DFT results

With MACE-MPA-0 (machine-learned potential), we obtain for ordered Cs1.5Rb0.5O (space group Pn-3m) (remark: doubtful: the cell and its end members may not have kept one structure) a ΔH_mix relative to Rb2O (Fm-3m) and Cs2O (Fm-3m) of 15.67 meV atom⁻¹.
With DFT (PBE), we obtain for the (110) surface of zinc-blende HfC (space group F-43m) (7.1 Å film) (remark: doubtful: it includes the strain energy of another functional's geometry) a surface energy per unit area of 1.99 J m-2. Measurements on HfC (phase not stated) find a mean surface energy of 2.13 J/m² (1723 K, multiphase equilibrium).
Calculations on a neutral Al monovacancy (next to 4 Pt and 4 Rh) in RhCoPtAl3 intermetallic (space group P4mm) (vs. pure elements, 24 atoms/cell) with DFT (PBE) yield a formation enthalpy of 1.67 eV.
Calculations on a neutral Se interstitial in ordered CuGa0.5Al0.5Se2 (space group I-4) (supercell of 40 atoms) with PBE0 yield a calculated width of the largest electronic gap close to EF of 2.533 eV and a calculated energy of the lowest unoccupied state relative to the highest occupied state of 2.533 eV. Experiment gives undoped CuGa0.5Al0.5Se2 (alloy) a band gap of 2.21 eV (single crystal, 10 K, from A exciton series, wavelength-modulated reflectivity).
Calculations on N incorporated on the O sublattice (4-fold site) in ordered SrHf0.5Ti0.5O3 (space group I4/m) (1 of 24 replaced) with MACE-MPA-0 (machine-learned potential) yield a ΔE_sub of 4.68 eV.
With DFT (PBEsol), we obtain for the (11-20) surface of TaMoN2 (space group P3m1) (9.2 Å film) an average nearest-neighbor distance of 1.978 Å, a slab thickness between the outermost nuclei of 8.236 Å and a shortest interatomic distance d_min of 1.905 Å.
Calculations on β-NaFeO2-type lithium indium diselenide with PBE0@PBE yield a calculated direct band gap of 3.132 eV. Measurements on LiInSe2 (Pna21) find a band gap of 2.83 eV (300 K, UV-vis-NIR transmission).
With DFT (PBE), we obtain for the (001) rock-salt silver chloride surface (space group Fm-3m) (slab thickness = 8.4 Å) an electron affinity (EA) of 4.43 eV. In experiments on AgCl (Fm-3m), the electron affinity is 3 eV.
With DFT (PBE), we obtain for a (10-11) slab of AuAg2 intermetallic (space group P-3m1) (slab thickness = 12.0 Å) a surface energy per unit area of 0.71 J m-2.
With WC, we obtain for Hf substituting for Y in YRu2Si2 (space group I4/mmm) (1 in 5) (remark: doubtful: it includes the strain energy of another functional's geometry) a ΔE_sub of 1.00 eV.
Calculations on a thin (10-11)-oriented layer of tellurium (Te) (approximately 10 Å thick, with S on the outermost Te sites) with DFT (PBEsol) yield a calculated bandgap of 0.32 eV.
With r2SCAN+D3(BJ), we obtain for a neutral Se monovacancy (site 2 of 2) in ordered In0.75Ga0.25Se0.5S0.5 (space group P3m1) (vs. pure elements, 32 atoms/cell) (remark: doubtful: it includes the strain energy of another functional's geometry) a formation enthalpy of 2.34 eV.
With DFT (r2SCAN), we obtain for Ba3SrAl2Nb2O12 (space group I4mm) (remark: doubtful) a conduction-band effective mass of 0.45 mₑ.
With DFT-LDA, we obtain for a (100) slab of PtNiSi2 (platinum nickel silicide) (space group Pmn21) (slab thickness = 7.0 Å) (remark: doubtful: it includes the strain energy of another functional's geometry) a surface energy per unit area of 2.11 J m-2.
With DFT (PBE), we obtain for the (010) surface of Pt2GeSi (space group P21/m) (3.7 Å film) an average nearest-neighbor distance of 2.463 Å, a slab thickness between the outermost nuclei of 2.997 Å and a shortest interatomic distance d_min of 2.427 Å.
With DFT (PBEsol), we obtain for the (11-20) ordered Ta0.5Nb0.5C surface (space group P-6m2) (slab thickness = 9.1 Å) an E_vac − EF of 3.98 eV.